Benchmark for Sr2Ti2Bi2OF2 (I4/mmm)

### Lattice constant c
| source | value | notes |
|---|---|---|
| r2SCAN meta-GGA | 21.61 Å | calculated |
| measured | 21.37 Å | - |

### Lattice constant a
| source | value | notes |
|---|---|---|
| r2SCAN meta-GGA | 4.107 Å | calculated |
| measured | 4.118 Å | - |